With revPBE, we obtain for Cd2Zn3Se4Te in Imm2 (+3% biaxial strain in the (001) plane) a direction-averaged hole mass mh (harmonic mean) of 0.201 mₑ, a strain energy of 7.675 meV atom⁻¹ and an average in-plane normal stress (+ tensile, − compressive) of 1.384 GPa.
With DFT (PBEsol), we obtain for InGaAl2O6 in R3 a me* of 0.29 mₑ.
Calculations on α-cristobalite silicon(IV) oxide (+1.2% biaxial strain in the (001) plane) with revPBE+D3(BJ) yield a cell volume per atom of 13.2 A^3/atom. Measurements on unstrained SiO2 (P41212) find a volume of 14.36 Å³/atom (301 K, diffraction).
With rSCAN, we obtain for a two-dimensional (2D) nanosheet of AuAlSe2 (+0.75% biaxial strain in its plane) (remark: doubtful) a conduction band minimum below the vacuum level of 4.72 eV.
Calculations on Zr4Al3C6 in P63/mmc (at 10 GPa) with r2SCAN meta-GGA yield a density of states within about 0.4 eV of the Fermi energy of 0.084 states/eV per atom.
With DFT-LDA, we obtain for MnMoB2 in I-4m2 a magnetic moment of 0.41 μ_B/atom.
Calculations on ZrSiO4 (zirconium(IV) silicate) in F-43m with DFT (PBEsol) yield a theoretical density of 2.171 g cm⁻³, a mean distance to the closest neighbouring atom of 1.681 angstrom, a lattice parameter a of 8.246 angstrom and a mean distance d_avg of the 4 nearest atoms from the Zr site of 1.942 angstrom. As measured, ZrSiO4 (zircon, I41/amd) has a density of 4.7 g/cm³ (mineral).
With DFT (PBE), we obtain for rock-salt stannous sulfide a heat of formation of -0.42 eV/atom. Measurements on SnS (Pnma) find a formation enthalpy of -100 kJ/mol.
With DFT-LDA, we obtain for 2H-SiC in P63mc a modulus of rigidity (Hill average) of 198.3 GPa, a Young's modulus (Voigt–Reuss–Hill average) of 461.9 GPa, a single-crystal elastic constant C11 of 531.1 GPa, a single-crystal elastic constant C12 of 108.7 GPa and a single-crystal elastic constant C13 of 52.11 GPa. Experiment gives SiC (phase not stated) a shear modulus of 169 GPa (296 K, listed among synthetic fibers) and a Young's modulus of 400 GPa (fibre).
Calculations on RuNbO4 in I-4m2 with DFT (PBEsol) yield a cell volume per atom of 11.7 A^3/atom.
Calculations on BiOBr (bismuthyl bromide) in Pnma with r2SCAN+D4 yield a me* of 0.59 mₑ.
With DFT-LDA, we obtain for TiOF2 in P4/mmm (at 3 GPa) a lattice parameter a of 3.828 angstrom, a c lattice constant of 3.629 angstrom, a theoretical density of 3.181 g cm⁻³ and a mean distance to the closest neighbouring atom of 1.864 angstrom. When TiOF2 (cubic, Pm-3m) at ambient pressure is measured, the density is 3.09 g/cm³ (X-ray diffraction).
Calculations on Sm2Fe17C2 in C2/m with DFT (PBE) yield a heat of formation of -0.04 eV/atom.
Calculations on NaYO2 in R-3m with DFT (PBE) (remark: without LO-TO splitting) yield a top zone-centre optical mode of 467 cm^-1.
With DFT (PBEsol), we obtain for BaPbNb2O6 in P4/mmm a density of states within about 0.2 eV of the Fermi energy of 0.292 states/eV per atom.
Calculations on Sn2SiGeO8 in Pmmm (+1% uniaxial strain along [100], other dimensions held) with DFT (PBEsol) yield a direction-averaged hole mass mh (harmonic mean) of 1.672 mₑ, a strain energy of 1.278 meV atom⁻¹ and a tension-positive uniaxial stress of 4.405 GPa.